Simulation summary

At the r²SCAN level, ZrVZn (space group No. 74) shows a net moment of 0.00 μB/atom.

At the r²SCAN level, PtMoO₅ (space group No. 14) shows an energy of formation of -1.40 eV/atom.

At the r²SCAN level, V₆InGa (space group No. 200) shows a largest atomic moment of 1.38 μB, a magnetisation of 0.00 T, a size of the spin polarisation at Fermi level of 0.00 % and a lead of parallel spins over the best other order of -59 meV per magnetic atom.

At the GGA-PBEsol level, the (10-13) surface of NbWFe4 (space group P63mc) shows a surface energy of 3.39 J/m2.

According to r2SCAN+rVV10, MnCuZnP₂ (space group No. 137) has a volume of 16.7 Å³/atom.

According to r2SCAN+rVV10, germanium(IV) sulfide (space group No. 137) (spin-unpolarized) has an energy of formation of -0.37 eV/atom. In the lab, GeS2 (phase not stated) shows a formation enthalpy of -125.4 kJ/mol (298 K).

At the r2SCAN+rVV10 level, silver(I) telluride (space group No. 129) (spin-unpolarized) shows a volume of 22.1 Å³/atom. As measured, Ag2Te (P21/c) has a volume of 22.56 Å³/atom (297 K, diffraction).

According to GGA-PBEsol, Co₃Rh₄Be₃ (space group No. 123) has a net moment of 0.00 μB/atom.